Simulation summary

- BaLaO6RuZn (space group P1): HSE06 calculated direct band gap 2.68 eV
- AgZn2GaS4 (space group I-42m): r²SCAN atomic volume 20.5 Å³ per atom
- AgInSe4Zn2 (space group I-42m): r2SCAN+rVV10 B0 61 GPa
- wolframite-type MnMoO4 (space group P2/c): r2SCAN+U maximum local magnetic moment 4.11 μ_B, magnetisation μ0M 0.00 T, E(lowest non-FM order) − E(FM) -6 meV per magnetic atom
- NaGaSi2O6 (space group C2/c): a learned potential, quasi-harmonic to first order, on a structure that the potential relaxed and DFT didn't mean linear thermal expansivity at 300 K calculated with a machine-learned force field (MLFF) 6.6 ×10⁻⁶ K⁻¹, mean linear thermal expansion coefficient from 300 to 1000 K predicted by a machine-learning potential 8.1 ×10⁻⁶ K⁻¹, mean Grüneisen constant at 300 K using a machine-learned force field 0.97, constant-volume temperature derivative of pressure at 300 K from a machine-learned force field 2.55 MPa/K; vs lab value: linear thermal expansion coefficient = 7.27 10⁻⁶/K (single crystal, 295 K, single-crystal X-ray diffraction)
- Ca2Zn(PO4)2·2H2O (space group P-1), (001) surface: r2SCAN+rVV10 E_surf 0.56 J/m2
- As3BaCo5(001) slab (space group Cmcm): r²SCAN E_surf 1.05 J/m2
- BaCa2Cl6 (space group P-31m): HSE06 calculated energy gap 7.00 eV
- AgBaFTe (space group P4/nmm): r²SCAN modulus of rigidity 18 GPa, Young's modulus E 47 GPa
- NNb2O5Y (space group P1): r²SCAN modulus of rigidity 72 GPa, Young's modulus E 187 GPa
- HgMg3Te4 (space group I-42m): r²SCAN atomic volume 34.2 Å³ per atom
- Ga2Mg3Se6 (space group R3): r²SCAN mass density 3.90 g/cc, formation energy with respect to competing phases 44 meV atom⁻¹, atomisation energy per atom 3.45 eV atom⁻¹
- F6GaLiTl2 (space group Fm-3m): r²SCAN modulus of rigidity 13 GPa, Young's modulus E 37 GPa
- O3Se (space group Ama2): derived from diffusion Monte Carlo on cohesion (with LDA's fixed nodes) and from the RPA on formation and cohesion (on r2SCAN's orbitals) amount by which the random phase approximation underestimates the cohesive energy 0.15 eV atom⁻¹
- CuK2S4V (space group Fddd): HSE06 calculated energy gap 2.30 eV
- AlGeMn (space group Fdd2): r²SCAN atomic volume 13.9 Å³ per atom; vs lab value: AlGeMn (P4/nmm): volume = 15.15 Å³/atom (diffraction)